Computed values

[r2SCAN] orthorhombic WY3B7 [No. 63]: modulus of rigidity = 157 GPa, Young's modulus E = 364 GPa, Poisson's ratio = 0.16, crystal density = 6.64 g/cm3, inverse volume compressibility = 177 GPa, AU = 0.12
[r2SCAN] tetragonal Al2InLa2 [No. 127]: modulus of rigidity = 25.1 GPa, Young's modulus E = 65.2 GPa, Poisson's ratio = 0.30, crystal density = 5.43 g/cm3, inverse volume compressibility = 52.7 GPa, AU = 2.8
[r2SCAN+U] monoclinic GaMnBaF7 [No. 15]: modulus of rigidity = 27.9 GPa, Young's modulus E = 74.1 GPa, Poisson's ratio = 0.33, crystal density = 4.92 g/cm3, inverse volume compressibility = 70.7 GPa, AU = 0.40
[r2SCAN] orthorhombic Ta5Si [No. 65]: modulus of rigidity = 63.5 GPa, Young's modulus E = 173 GPa, Poisson's ratio = 0.36, crystal density = 15 g/cm3, inverse volume compressibility = 205 GPa, AU = 2.8 [experiment: Ta5Si (hexagonal): density = 12.86 g/cm³ (theoretical density)]
[r2SCAN] orthorhombic NiPrGe2 [No. 63]: modulus of rigidity = 55.4 GPa, Young's modulus E = 141 GPa, Poisson's ratio = 0.27, crystal density = 7.61 g/cm3, inverse volume compressibility = 104 GPa, AU = 0.17
[r2SCAN] orthorhombic TaLaN2 [No. 62]: modulus of rigidity = 121 GPa, Young's modulus E = 304 GPa, Poisson's ratio = 0.26, crystal density = 10.3 g/cm3, inverse volume compressibility = 206 GPa, AU = 0.17
[r2SCAN] tetragonal AlCu3Se4 [No. 121]: modulus of rigidity = 18.3 GPa, Young's modulus E = 50.7 GPa, Poisson's ratio = 0.39, crystal density = 5.28 g/cm3, inverse volume compressibility = 73.6 GPa, AU = 1.8
[r2SCAN+U] orthorhombic Mn2GeO4 [No. 74]: modulus of rigidity = 62.7 GPa, Young's modulus E = 166 GPa, Poisson's ratio = 0.32, crystal density = 5.11 g/cm3, inverse volume compressibility = 157 GPa, AU = 0.09 [experiment: density = 5.13 g/cm³ (β, modified spinel, X-ray density, quenched from high pressure, X-ray diffraction); Mn2GeO4 (olivine, Pnma): bulk modulus = 123 GPa (powder, 300 K, high-pressure synchrotron x-ray diffraction)]
[r2SCAN] trigonal HfY2P3 [No. 164]: modulus of rigidity = 75.8 GPa, Young's modulus E = 185 GPa, Poisson's ratio = 0.22, crystal density = 5.94 g/cm3, inverse volume compressibility = 109 GPa, AU = 0.54
[r2SCAN] orthorhombic Al5Mn [No. 51]: modulus of rigidity = 49.6 GPa, Young's modulus E = 125 GPa, Poisson's ratio = 0.26, crystal density = 3.43 g/cm3, inverse volume compressibility = 84.4 GPa, AU = 0.49
[r2SCAN+U] NiPO4 [Pnma]: modulus of rigidity = 59.3 GPa, Young's modulus E = 137 GPa, Poisson's ratio = 0.16, crystal density = 4.05 g/cm3, inverse volume compressibility = 66.6 GPa, AU = 0.15
[r2SCAN+rVV10] tetragonal PtCs2Cl4 [No. 123]: modulus of rigidity = 7.7 GPa, Young's modulus E = 19.3 GPa, Poisson's ratio = 0.26, crystal density = 4.02 g/cm3, inverse volume compressibility = 12.6 GPa, AU = 0.64